DFT results

We ran DFT (r2SCAN) on Ag2LiGaF6 (space group #225) (remark: doubtful) and found that its hole mass (harmonic mean over directions) is 2.773 m_e. We ran GLLB-SC on Ba4AsSe2I (space group #10) and found that its hole mass (harmonic mean over directions) is 0.620 m_e. When RaSnCl6 (space group R-3) is calculated with rev-vdW-DF2, the hole mass (harmonic mean over directions) is 2.011 m_e. When W4S6TeSe (space group #8) is calculated with rVV10, the hole mass (harmonic mean over directions) is 0.818 m_e, the shear modulus (Hill average) is 33.13 GPa, the Young's modulus (Hill average) is 82.25 GPa, the highest zone-centre vibration of the computed cell is 396.5 cm⁻¹, the energy of mixing from W2S3Se and W2S3Te in the Pm structure is 0.875 meV/atom and the Poisson's ratio (Hill average) is 0.241. We ran DFT (r2SCAN) on CsRbHgO2 (space group #107) (remark: doubtful) and found that its hole mass (harmonic mean over directions) is 1.877 m_e. When Cs3Tl2InO6 (space group #12) is calculated with r2SCAN+D4 (remark: doubtful), the hole mass (harmonic mean over directions) is 1.713 m_e. Experimentally, MgSiO3 (orthorhombic perovskite (Pbnm), Pnma) has a shear modulus of 175 GPa (300 K, Brillouin light scattering). Experimentally, MgSiO3 (phase not stated) has a Young's modulus of 90 GPa (ceramic). When MgSiO3 (space group #155) is calculated with DFT (r2SCAN), the hole mass (harmonic mean over directions) is 2.805 m_e, the shear modulus (Hill average) is 140.2 GPa, the Young's modulus (Hill average) is 349.4 GPa, the elastic constant C11 is 406.8 GPa and the elastic constant C12 is 156.9 GPa. We ran hybrid DFT (HSE06) on CsZnBiF6 (space group P312) (remark: doubtful) and found that its hole mass (harmonic mean over directions) is 5.080 m_e. We ran TASK on Ba3Sc4O9 (space group #166) and found that its hole mass (harmonic mean over directions) is 1.278 m_e. We ran BEEF-vdW on LuInV2O8 (space group #82) (remark: doubtful) and found that its hole mass (harmonic mean over directions) is 2.644 m_e. We ran DFT (r2SCAN) on LaTiBiO6 (space group #149) (remark: doubtful: two programs disagree under PBEsol) and found that its hole mass (harmonic mean over directions) is 4.439 m_e. We ran DFT (r2SCAN) on Sr2Ga2Si2PN5 (space group #1) and found that its hole mass (harmonic mean over directions) is 1.202 m_e.